Computed values

PBE+D3(BJ) run on ordered HfSe₁.₅Te₀.₅ (P-3m1), P-3m1 order with 25% unlike pairs finished: electronic DOS in a window of about ±0.4 eV centered on the Fermi energy = 0.183 states/eV per atom, energy relative to the P3m1 ordering with 25% unlike pairs = -0.002 meV atom⁻¹
PET-MAD-S 1.6 (machine-learned potential) run on VTi₂WS₈ (Cmm2), +3.6% biaxial strain in the (001) plane finished: average volume per atom = 19.5 Å^3/atom
DFT-LDA run on cubic germanium telluride finished: K0 = 60 GPa [experimental value: GeTe (R3m): bulk modulus = 36.7 GPa (resonant ultrasound spectroscopy at room temperature)]
DFT (PBE) run on ordered CuGa₀.₅Al₀.₅O₂ (C2/m), -0.5% biaxial strain in the (001) plane finished: a-axis lattice constant = 11.55 Å, lattice parameter b = 2.930 Å, lattice constant c = 5.133 Å, mass density = 5.558 g/cc, average distance from each atom to its closest neighbor = 1.892 Å, minimum first-shell distance around Ga = 1.994 Å
DFT-LDA run on PbZrBa₂O₆ (P4/mmm) finished: formation enthalpy = -2.89 eV atom⁻¹
DFT (PBEsol) run on face-centered cubic gold finished: electronic DOS in a window of about ±0.2 eV centered on the Fermi energy = 0.285 states/eV per atom, average vF = 13.37 10⁵ m/s, Voigt–Reuss–Hill shear modulus = 25.18 GPa, VRH-averaged elastic modulus E = 72.03 GPa, C11 = 191.3 GPa, C12 = 163.4 GPa [experimental value: shear modulus = 27.5 GPa, Young's modulus = 79 GPa, C11 = 190 GPa, C12 = 157 GPa (fcc, single crystal, 298 K)]
PET-OMat-S+D3(BJ) (machine-learned potential) run on CHfSiO₆ (P1), +1% biaxial strain in the (100) plane finished: total energy per atom referenced to zero strain = 1.820 meV atom⁻¹, average in-plane stress (tensile positive) = 2.399 GPa
RPBE run on ordered PbZr₀.₅Ti₀.₅O₃ (P4mm) (remark: doubtful: it includes the strain energy of another functional's geometry) finished: relative energy E_rel (reference: Amm2 structure) = -12.66 meV atom⁻¹
rev-vdW-DF2 run on SiGe₅ (I-4m2), at 3 GPa finished: average volume per atom = 21.9 Å^3/atom
DFT (PBEsol) run on Ta₃HfSe₈ (I-42m) finished: mass density = 8.734 g/cc, average distance from each atom to its closest neighbor = 2.592 Å, a-axis lattice constant = 6.319 Å, lattice constant c = 12.89 Å, mean distance between the Ta site and its first-shell neighbors = 2.648 Å
MACE-MPA-0 (machine-learned potential) run on Ga₆PN₅ (P31m), +1.5% biaxial strain in the (0001) plane finished: average volume per atom = 13.3 Å^3/atom
PBE+U run on Ga₂Ir₂Eu (P4/nmm) finished: maximum local spin moment = 6.690 μB